crystal, symmetry, functional, energy of formation [eV per atom], measured
MgHPO₃·H₂O, "Pmn2₁, No. 31", PBE, -1.72, -
Na₃CoF₆, "P2₁/c, No. 14", r2SCAN, -2.72, -
Ta7Ni16Be6, Fm-3m, r2SCAN, -0.33, -
RaCu2SnTe4, I222, r²SCAN+rVV10, -0.54, -
lepidocrocite (FeO(OH)), "Cmc2₁, No. 36", r²SCAN+U, -1.46, "formation enthalpy -549.6 kJ/mol (at 298 K, by acid-solution calorimetry)"
InGa₂AlSb₄, "I-4, No. 82", r2SCAN, -0.24, -
Si, -, r2SCAN, 0.00, -
TcF₄, "Fdd2, No. 43", r2SCAN, -2.38, -